DFT results

## trigonal GaAl3N4 [P3m1]
revPBE results
calculated direct band gap: 3.538 eV
experimental value: Al0.75Ga0.25N (alloy, wurtzite, P63mc): band gap = 5.25 eV (film, 300 K, deep-UV photoluminescence)

## hexagonal WSTe [P63mc]
HSE06@PBE results
calculated direct band gap: 2.010 eV

## 1T-hafnium diselenide [P-3m1]
HSE06 results
calculated direct band gap: 2.130 eV
experimental value: smallest direct gap = 2.02 eV (1T, reflectivity)

## CsI [Fm-3m], (001) surface, 15.6 Å film
r2SCAN+D4 results
calculated direct band gap: 4.493 eV
experimental value: CsI (Pm-3m): band gap = 6.14 eV (at 9 K, by three-photon spectroscopy, on a single crystal)

## trigonal SrGaSiH(11-20) [P3m1], d_slab = 4.2 Å
r²SCAN results
calculated direct band gap: 1.250 eV

## In2GaP2As [Imm2], (010) surface, 6.1 Å film
GGA-PBEsol results
calculated direct band gap: 0.809 eV

## monoclinic Bi2Sb2S3Te3(010) [Cm], d_slab = 4.1 Å
HSE06 results
calculated direct band gap: 2.152 eV

## zinc telluride(110), d_slab = 4.3 Å
HSE06 results
calculated direct band gap: 3.288 eV
experimental value: bulk ZnTe (cubic, F-43m): band gap = 2.26 eV (300 K)

## hexagonal diamond Si [P63/mmc]
HSE06@PBE results
calculated direct band gap: 1.689 eV
experimental value: Si (phase not stated): smallest direct gap = 3.4 eV (4 K)

## rhombohedral Si2GeSn(11-20) [R3m], hydrogen-terminated film, 8.2 Å thick
r2SCAN+rVV10 results
calculated direct band gap: 1.396 eV

## indium phosphide, (110) thin film, ca. 8 Å thick, outermost phosphorus exchanged for bismuth
PW91 results
calculated direct band gap: 0.219 eV

## mohite (dicopper tin trisulfide), (010) facet, d_slab = 17.4 Å
HSEsol results
calculated direct band gap: 0.737 eV

## rhombohedral GeBiSbTe4 [R3m], free-standing 2D crystal, 1L
r2SCAN+rVV10 results
calculated direct band gap: 0.698 eV
experimental value: bulk GeBiSbTe4 (trigonal, R-3m): band gap = 0.2 eV

## tetragonal lead bromide(100) [P42/mnm], d_slab = 7.0 Å
HSE06@PBE results
remark: doubtful: the step to a band edge, which was taken from another method's bands, may not hold here
calculated direct band gap: 4.058 eV
experimental value: bulk PbBr2 (Pnma): band gap = 4.1 eV (8 K, two-photon excitation spectroscopy)

## tetradymite (Bi2Te2S) [R-3m], sheet, 2 layers
HSE06 results
calculated direct band gap: 1.116 eV
experimental value: bulk Bi2Te2S (R-3m): band gap = 0.22 eV (polycrystal, from the Seebeck coefficient against temperature)

## tetragonal SnPbO2 [P4/nmm], free-standing 2D crystal, 3L
GGA-PBE results
calculated direct band gap: 1.766 eV

## Hg2SSe [P3m1], (11-20) surface, 8.5 Å film
GGA-PBE results
calculated direct band gap: 0.930 eV

## tetragonal scandium tantalate(100) [I-4m2], d_slab = 5.9 Å
GGA-PBEsol results
calculated direct band gap: 2.442 eV

## gallium nitride(10-10), d_slab = 11.0 Å
HSE06@PBE results
calculated direct band gap: 2.828 eV
experimental value: bulk GaN (P63mc): band gap = 3.39 eV (bulk)

## tetragonal zirconium titanate [I-4m2]
HSEsol results
calculated direct band gap: 3.937 eV
experimental value: ZrTiO4 (alloy, Pbcn): band gap = 3.65 eV (diffuse reflectance at room temperature)

## orthorhombic bismuth selenide
HSE06@PBE results
calculated direct band gap: 1.518 eV
experimental value: Bi2Se3 (quintuple-layer structure, R-3m): band gap = 0.3 eV (ARPES)

## InGaSeTe [R3m], sheet, 2 layers
HSE06@PBE results
calculated direct band gap: 0.868 eV

## ScInN2 [C2/m], (010) surface, 6.5 Å film
GGA-PBE results
calculated direct band gap: 0.314 eV

## monoclinic ZnPTe3 [C2/m], free-standing 2D crystal, 2L
optB88-vdW results
calculated direct band gap: 0.419 eV